First-principles data

1. Pb2K2O3 in I2_13, no. 199: PBE theoretical minimum direct energy gap 1.86 eV
2. InLiGe2P4 in I-4, no. 82: HSE06 theoretical minimum direct energy gap 2.02 eV
3. BiF5 in P4bm, no. 100: HSE06 theoretical minimum direct energy gap 3.02 eV
4. HfCe2O6 in I4/mmm, no. 139: HSE06 theoretical minimum direct energy gap 3.63 eV
5. K3Cu3As2 in R-3m: HSE06 theoretical minimum direct energy gap 2.06 eV
6. In4IBr3 in Pmm2, no. 25: HSEsol theoretical minimum direct energy gap 1.51 eV, ρ 5.32 g/cc, formation energy ΔEcp relative to the most competing phases 9 meV atom⁻¹
7. HfO2 in P-62m, no. 189: r2SCAN theoretical minimum direct energy gap 2.71 eV [experiment: HfO2 (phase not stated): smallest direct gap = 5.9 eV]
8. RhTeI in P63mc: HSE06 theoretical minimum direct energy gap 1.62 eV
9. V3NbO4 in P2, no. 3: r²SCAN+U theoretical minimum direct energy gap 1.08 eV
10. MnF3 in C2/m: r²SCAN+U theoretical minimum direct energy gap 0.36 eV
11. CeBa3S7 in Imm2, no. 44: HSE06 theoretical minimum direct energy gap 2.12 eV
12. TcFeF6 in R-3, no. 148: r2SCAN theoretical minimum direct energy gap 0.39 eV
13. GdLaI6 in R3, no. 146: r²SCAN+rVV10 theoretical minimum direct energy gap 2.66 eV
14. CsSbF6 in R-3: PBE0 theoretical minimum direct energy gap 8.96 eV, ρ 2.61 g/cc
15. rhombohedral BiI3 in R-3, no. 148: HSE06 theoretical minimum direct energy gap 3.09 eV [experiment: smallest direct gap = 1.96 eV (single crystal, spectroscopic ellipsometry)]
16. CoCs3Cl5 in I4/mcm, no. 140: PBE theoretical minimum direct energy gap 1.16 eV
17. Cu3LiO4 in C2/m, no. 12: HSE06 theoretical minimum direct energy gap 2.11 eV
18. HfBaSe3 in Pnma, no. 62: HSE06 theoretical minimum direct energy gap 1.60 eV
19. CoTeBr in C2/m: HSE06 theoretical minimum direct energy gap 1.80 eV
20. scheelite-type Mo2BiNaO8 in I-4, no. 82: HSE06 theoretical minimum direct energy gap 4.21 eV
21. FeBe2N2 in P-3m1, no. 164: HSE06 theoretical minimum direct energy gap 2.22 eV
22. TaCs2O2N in Cmcm, no. 63: HSEsol theoretical minimum direct energy gap 3.71 eV, ρ 6.62 g/cc, formation energy ΔEcp relative to the most competing phases 66 meV atom⁻¹
23. Hg4TeI2 in Fmm2: rev-vdW-DF2 theoretical minimum direct energy gap 1.28 eV
24. K2TiO3 in Cmcm: HSE06 theoretical minimum direct energy gap 5.28 eV, ρ 3.02 g/cc, formation energy ΔEcp relative to the most competing phases -33 meV atom⁻¹ [experiment: density = 3.1 g/cm³ (orthorhombic, 298 K)]
25. La2BrCl2 in C2/m, no. 12: HSEsol theoretical minimum direct energy gap 0.84 eV, ρ 4.57 g/cc, formation energy ΔEcp relative to the most competing phases 28 meV atom⁻¹
26. Pb2PtI6 in P-1: HSE06 theoretical minimum direct energy gap 2.31 eV
27. VLiCl3 in R-3, no. 148: r²SCAN+U+rVV10 theoretical minimum direct energy gap 3.45 eV
28. TeO3 in R-3, no. 148: PBE theoretical minimum direct energy gap 2.53 eV
29. ZrBaS3 in Cmc2_1, no. 36: r²SCAN+rVV10 theoretical minimum direct energy gap 0.24 eV [experiment: ZrBaS3 (Pnma): band gap = 1.88 eV (powder, diffuse reflectance)]
30. CaLi2GeO4 in I-42m, no. 121: HSE06 theoretical minimum direct energy gap 6.29 eV
31. SnSi4Se2S4 in I-4m2, no. 119: HSE06 theoretical minimum direct energy gap 2.76 eV
32. Ge4P3H7 in P1, no. 1: HSE06 theoretical minimum direct energy gap 1.39 eV